{"compound": "CdSnAsSb", "space_group": "No. 160", "method": "PET-OMat-S (machine-learned potential)", "wavenumber of the lowest-lying optical phonon at the Brillouin zone centre (negative if imaginary) [cm-1]": 34.02}
{"compound": "CdHg2Zn2S5", "space_group": "No. 44", "system": "at the lattice parameters of CdHg2Zn2Se5", "method": "r2SCAN", "calculated bandgap [eV]": 0.55}
{"compound": "L12 Cu3Al", "space_group": "No. 221", "method": "r2SCAN", "mass per unit volume [g cm⁻³]": 7.479, "⟨dNN⟩ [Å]": 2.575, "unit cell dimension a [Å]": 3.642, "average distance from the Cu site to its first coordination shell [Å]": 2.632}
{"compound": "Mg2Cd2Hg2TeS5", "space_group": "No. 5", "system": "+1.5% [010] uniaxial strain", "method": "r2SCAN", "wavenumber of the lowest-lying optical phonon at the Brillouin zone centre (negative if imaginary) [cm-1]": 18.38}
{"compound": "orthorhombic TiPd martensite", "method": "OFR2", "density of states N(E) averaged over approximately EF ± 0.2 eV [states/eV per atom]": 1.101, "mean Fermi speed [10⁵ m/s]": 3.111}
{"compound": "Ca6InGaO2", "space_group": "Fm-3m", "method": "r2SCAN", "density of states N(E) averaged over approximately EF ± 0.2 eV [states/eV per atom]": 0.669}
{"compound": "PbHg2ZnTe4", "space_group": "P3m1", "method": "HSE06", "calculated Eg (direct) [eV]": 0.769, "hole effective mass (harmonic mean over directions) [mₑ]": 0.247}
{"compound": "MgZn2SeTe2", "space_group": "No. 44", "system": "shear strain of +2.25% between the [100] and [010] directions", "method": "PBEsol", "wavenumber of the lowest-lying optical phonon at the Brillouin zone centre (negative if imaginary) [cm-1]": 53.37, "average ε∞": 7.316, "directionally averaged long-wavelength refractive index": 2.705}
{"compound": "NbZn2Al3", "space_group": "No. 123", "method": "PBEsol", "density of states N(E) averaged over approximately EF ± 0.2 eV [states/eV per atom]": 0.337, "unscreened plasma energy averaged over polarisation directions [eV]": 6.011, "Drude ħω_p (ab-plane component) [eV]": 6.157, "c-axis Drude plasma frequency [eV]": 5.708, "direction-averaged resistivity scaling figure of merit (ρ0λ) [10⁻¹⁶ Ω m²]": 11.39, "ab-plane ρ × λ [10⁻¹⁶ Ω m²]": 10.69}
{"compound": "Ti2Cu2Si2AsP", "space_group": "No. 99", "method": "r2SCAN", "average volume per atom [Å^3/atom]": 14.1}
{"compound": "YFBr2", "space_group": "P63/mmc", "method": "vdW-DF3-opt1", "remark": "without LO-TO splitting", "ω_max(Γ) [cm-1]": 357}
{"compound": "TlCu2Bi", "space_group": "No. 59", "method": "PET-OMat-S (machine-learned potential)", "incompressibility [GPa]": 58}
{"compound": "Mg3CdO4", "space_group": "Cmmm", "system": "at 5 GPa", "method": "DD-r2SCANH", "calculated bandgap [eV]": 5.45}
{"compound": "La3SeS2", "space_group": "P-3m1", "system": "on the lattice of Y3SeS2", "method": "r2SCAN", "⟨dNN⟩ [Å]": 2.785, "average La-site bond length (6 nearest neighbors) [Å]": 2.803}
{"compound": "NbAs", "space_group": "No. 109", "method": "r2SCAN", "average volume per atom [Å^3/atom]": 17.6, "experimental value": "volume = 17.39 Å³/atom (diffraction)"}
{"compound": "InP", "system": "(110) in-plane biaxial strain of -1%", "method": "HSE06", "wavenumber of the lowest-lying optical phonon at the Brillouin zone centre (negative if imaginary) [cm-1]": 304.1}
{"compound": "Eu4STe3", "space_group": "No. 12", "method": "PBEsol", "average volume per atom [Å^3/atom]": 30.1}
{"compound": "TiPdNiSi", "space_group": "No. 216", "method": "RPA@r2SCAN", "ΔEf [eV/atom]": -0.53}
{"compound": "NbSiP", "space_group": "No. 129", "system": "shear strain of +3% between the [001] and [110] directions", "method": "PBEsol", "wavenumber of the lowest-lying optical phonon at the Brillouin zone centre (negative if imaginary) [cm-1]": 124.0}
{"compound": "Ir3Ga2Al", "space_group": "No. 123", "system": "(001) in-plane biaxial strain of +1.5%", "method": "r2SCAN", "average volume per atom [Å^3/atom]": 13.9}
{"compound": "LaPd3Au2", "space_group": "P6/mmm", "system": "on the lattice of SrPd3Au2", "method": "r2SCAN", "density of states N(E) averaged over approximately EF ± 0.2 eV [states/eV per atom]": 0.358, "unscreened plasma energy averaged over polarisation directions [eV]": 4.205, "Drude ħω_p (ab-plane component) [eV]": 3.094, "c-axis Drude plasma frequency [eV]": 5.823, "direction-averaged resistivity scaling figure of merit (ρ0λ) [10⁻¹⁶ Ω m²]": 17.59, "ab-plane ρ × λ [10⁻¹⁶ Ω m²]": 25.89}
{"compound": "VCu3", "space_group": "No. 225", "method": "optPBE-vdW", "density of states N(E) averaged over approximately EF ± 0.2 eV [states/eV per atom]": 0.597, "mean Fermi speed [10⁵ m/s]": 2.630}
{"compound": "Ta2GeC", "space_group": "R3m", "method": "mBEEF", "ΔEf [eV/atom]": -0.45}
{"compound": "Ca4N2ClI", "space_group": "P-6m2", "system": "at 2 GPa", "method": "HSE06", "calculated Eg (direct) [eV]": 3.612}